| crystal | space group | system | method | cell volume per atom [Å3/atom] | experiment |
|---|---|---|---|---|---|
| Cd3Hg2S5 | R3m | - | r2SCAN | 25.6 | - |
| SrPbTe2 | R-3m | - | MS1 | 36.6 | - |
| Ga4B3Sb7 | R3m | - | r2SCAN | 24.1 | - |
| Cd3ZnSTe3 | P3m1 | - | HISS+SOC | 30.6 | - |
| LaPdNiZn | R3m | - | PBEsol | 18.7 | - |
| KLiMgTe2 | I-4m2 | - | r2SCAN | 31.0 | - |
| BaSnSSe | Pmm2 | - | r2SCAN | 31.9 | - |
| Hf4Ir4BiSb3 | P-43m | - | r2SCAN | 21.1 | - |
| ZnMoF6 | R-3 | - | HISS | 14.4 | - |
| PtIn2 | I4/mcm | - | HSE06 | 20.5 | PtIn2 (Fm-3m): volume = 21.37 Å³/atom (diffraction) |
| GeSb2S4 | R-3m | (0001)-plane biaxial strain: -3% | LDA | 20.9 | - |
| Cd2GeSn3Se6 | C2/m | - | PBEsol | 24.2 | - |
| C15 TiCr2 | - | - | MACE-MPA-0 (machine-learned potential) | 13.5 | TiCr2 (P63/mmc): volume = 14.05 Å³/atom (diffraction) |
| SiO2 | R32 | at 5 GPa | HSE06 | 14.8 | SiO2 (P3221) at ambient pressure: volume = 12.54 Å³/atom (diffraction) |
| BaCaAs2 | P-6m2 | uniaxial strain ε = -1% along [1-100] | HSE06 | 31.4 | - |
| eta-AuSn4 | Ccce | -0.8% biaxial strain in the (010) plane | PBEsol | 24.8 | unstrained AuSn4 (Aea2): volume = 24.84 Å³/atom (diffraction) |